Simulation summary

When Ti4CuAg in P4/mmm, no. 123 (on the lattice of Ti4AuAg) is calculated with r²SCAN (remark: without LO-TO splitting), the maximum zone-center phonon frequency (no LO-TO splitting) is 276 cm^-1.
We ran rVV10 on ZnPSe2S in P-1, no. 2 (remark: doubtful) and found that its hole effective mass m_h* harmonically averaged over directions is 0.672 mₑ.
When Rb2PdAsP in P21/m, no. 11 (+2.4% biaxial strain in the (001) plane) is calculated with LDA, the calculated minimum direct energy gap is 0.939 eV.
When MoAl2Cu in Pmmm, no. 47 is calculated with PBEsol (remark: without LO-TO splitting), the maximum zone-center phonon frequency (no LO-TO splitting) is 325 cm^-1.
We ran HSE06 on Ta2Pb2CGe3 in Pmm2, no. 25 and found that its calculated energy gap is 0.0 eV.
When TaPtAl in F-43m, no. 216 is calculated with LDA, the mean atomic volume is 18 Å³ per atom.
We ran r²SCAN on Ni2CuSi in I4/mmm, no. 139 and found that its mean atomic volume is 11 Å³ per atom.
We ran optPBE-vdW on Li2CdGeS3Se in Cm, no. 8 and found that its mean atomic volume is 23 Å³ per atom.
When YTlSe2 in P63/mmc, no. 194 is calculated with HSE06, the calculated energy gap is 1.8 eV.
We ran r2SCAN+rVV10 on Li2Si in R-3m, no. 166 and found that its near-Fermi-level density of states (DOS, window half-width ≈ 0.2 eV) is 0.169 states/eV per atom.
When LiGaSe2 in P3m1, no. 156 is calculated with PET-OMat-S (machine-learned potential), the isotropic shear modulus μ (Hill approximation) is 13.73 GPa, the Young's modulus E in the Hill approximation is 35.65 GPa, the single-crystal elastic constant C11 is 62.20 GPa, the single-crystal elastic constant C12 is 32.35 GPa, the single-crystal elastic constant C13 is 3.84 GPa and the single-crystal elastic constant C33 is 64.19 GPa.
When Sr2ScBiO6 in I4/m, no. 87 is calculated with r²SCAN, the density ρ is 6.316 g/cm³, the mean distance to the closest neighbouring atom is 2.188 Å, the length of lattice vector a is 5.756 Å, the cell parameter along the c axis is 8.334 Å and the mean bond length between the Bi site and its 6 nearest neighbours is 2.085 Å.
We ran DD-PBE0 on Li4CuNBrCl in Imm2, no. 44 and found that its calculated energy gap is 3.2 eV.
When GaInAsSb in P3m1, no. 156 is calculated with r²SCAN, the softest optical mode frequency at q = 0 (negative if unstable) is 27.45 cm^-1.
When MoIr2Al in P4/mmm, no. 123 is calculated with PET-OMAD-S (machine-learned potential), the bulk modulus B_0 is 269 GPa.
We ran HSE06 on PtSBr2 in P21/m, no. 11 (-1% biaxial strain in the (100) plane) and found that its calculated minimum direct energy gap is 2.244 eV.
We ran B3LYP on GaPS2TeSe in P1, no. 1 and found that its calculated energy gap is 2.5 eV.
When K2NiF4-type Sr2TiO4 (+3% shear strain between [100] and [001]) is calculated with rigid-ion Morse (force field), the strain energy E_s is 1.886 meV per atom and the stress in shear is 1.461 GPa.
We ran r²SCAN on Rb2NbCl3F in Immm, no. 71 and found that its softest optical mode frequency at q = 0 (negative if unstable) is 40.47 cm^-1.
When La2PSe in P4/mmm, no. 123 is calculated with r2SCAN+D3(BJ), the near-Fermi-level density of states (DOS, window half-width ≈ 0.2 eV) is 0.367 states/eV per atom and the avg. Fermi velocity v_F is 7.000 10⁵ m/s.
When Ga4BNP4 in Cm, no. 8 is calculated with LDA (remark: doubtful: it includes the strain energy of another functional's geometry), the enthalpy of formation is -0.3 eV/atom.
When BSi2As in I-42d (+0.75% biaxial strain in the (001) plane) is calculated with GW (G₀W₀@HSE06), the calculated energy gap is 0.8 eV.
We ran PBEsol on VFeSb in P63/mmc, no. 194 (+3% uniaxial strain along [1-100]) and found that its mean atomic volume is 14 Å³ per atom.
We ran r²SCAN on Ag2CdGeS4 in I-4, no. 82 (remark: without LO-TO splitting) and found that its maximum zone-center phonon frequency (no LO-TO splitting) is 366 cm^-1.
We ran r²SCAN on BaLaAgS3 in Cmcm, no. 63 and found that its hole effective mass m_h* harmonically averaged over directions is 0.670 mₑ.
We ran r²SCAN on InN in F-43m (-0.8% biaxial strain in the (001) plane) (remark: without LO-TO splitting) and found that its maximum zone-center phonon frequency (no LO-TO splitting) is 467 cm^-1. Experiment gives InN (F-43m) a highest zone-centre phonon of 457 cm⁻¹ (film, Raman scattering).
When CsRbPdH4 in P-4n2 is calculated with optB86b-vdW, the m_e* is 1.09 mₑ.
When In4Al2PAs5 in P3m1, no. 156 is calculated with mBEEF, the enthalpy of formation is -0.4 eV/atom.
When K3H2F in Immm, no. 71 (at 3 GPa) is calculated with HSE06, the calculated energy gap is 5.1 eV.
We ran PBEsol+D3 on LiCa2PO in P4/mmm, no. 123 (remark: without LO-TO splitting) and found that its maximum zone-center phonon frequency (no LO-TO splitting) is 536 cm^-1.
We ran PET-OMAD-S (machine-learned potential) on Cu2CaCl4 in P-42m, no. 111 (remark: without LO-TO splitting) and found that its maximum zone-center phonon frequency (no LO-TO splitting) is 271 cm^-1.
We ran rVV10 on Zr2SSeTe2 in P3m1 and found that its mean atomic volume is 28 Å³ per atom.